r2SCAN run on YMoB4 (Pbam) finished: mean atomic volume = 11 Å^3/atom [measured: volume = 10.51 Å³/atom (diffraction)]
r2SCAN+rVV10 run on C23H18Ag2N12 (P1) finished: mean atomic volume = 11 Å^3/atom
r2SCAN+rVV10 run on CsEuAt3 (Cmcm) finished: mean atomic volume = 49 Å^3/atom
r2SCAN+U run on Ag4CuF6 (P4/mnc) finished: mean atomic volume = 14 Å^3/atom
r2SCAN run on Na3PtRh3O8 (R-3m) finished: mean atomic volume = 12 Å^3/atom
r2SCAN run on Cs2PdAuO4 (Amm2) finished: mean atomic volume = 24 Å^3/atom
r2SCAN+U+rVV10 run on Ba2CrCl6 (P21/c) finished: mean atomic volume = 28 Å^3/atom
r2SCAN run on Ba3Rh(CN)3 (P63/m) finished: mean atomic volume = 22 Å^3/atom
r2SCAN run on MgZrPd6 (P4/mmm) finished: mean atomic volume = 16 Å^3/atom
r2SCAN run on Ti3O (P312) finished: mean atomic volume = 14 Å^3/atom [measured: Ti3O (P-31c): volume = 13.72 Å³/atom (diffraction)]
r2SCAN+rVV10 run on Ba2ScCl7 (P21/c) finished: mean atomic volume = 27 Å^3/atom
r2SCAN+rVV10 run on C20H20AsF6O4S12 (P-1) finished: mean atomic volume = 12 Å^3/atom [measured: volume = 12.47 Å³/atom (293 K, diffraction)]
r2SCAN run on KSbF4 (Pmmn) finished: mean atomic volume = 18 Å^3/atom [measured: volume = 17.86 Å³/atom (diffraction)]
r2SCAN run on AgCuInF6 (C2/c) finished: mean atomic volume = 15 Å^3/atom
r2SCAN run on Hf2Rh3 (C2/m) finished: mean atomic volume = 16 Å^3/atom
r2SCAN+rVV10 run on Tl2AgCuS2 (Ibam) finished: mean atomic volume = 22 Å^3/atom
r2SCAN+rVV10 run on C9H16N2O7S (P21) finished: mean atomic volume = 9 Å^3/atom
r2SCAN+rVV10 run on K4Ba2GeSb4 (Cc) finished: mean atomic volume = 39 Å^3/atom
r2SCAN run on Rb2TaPd3S6 (Fmmm) finished: mean atomic volume = 24 Å^3/atom
r2SCAN+rVV10 run on Ag2BrClF (C2/m) finished: mean atomic volume = 21 Å^3/atom
r2SCAN run on Sc2MnGa3 (Fmmm) finished: mean atomic volume = 18 Å^3/atom
r2SCAN run on Sc3GaC (Pm-3m) finished: mean atomic volume = 18 Å^3/atom
r2SCAN+rVV10 run on Rb2(HTe)(SeH) (Pm) finished: mean atomic volume = 31 Å^3/atom
r2SCAN+rVV10 run on Cs2Rb3LiI6 (C2/m) finished: mean atomic volume = 48 Å^3/atom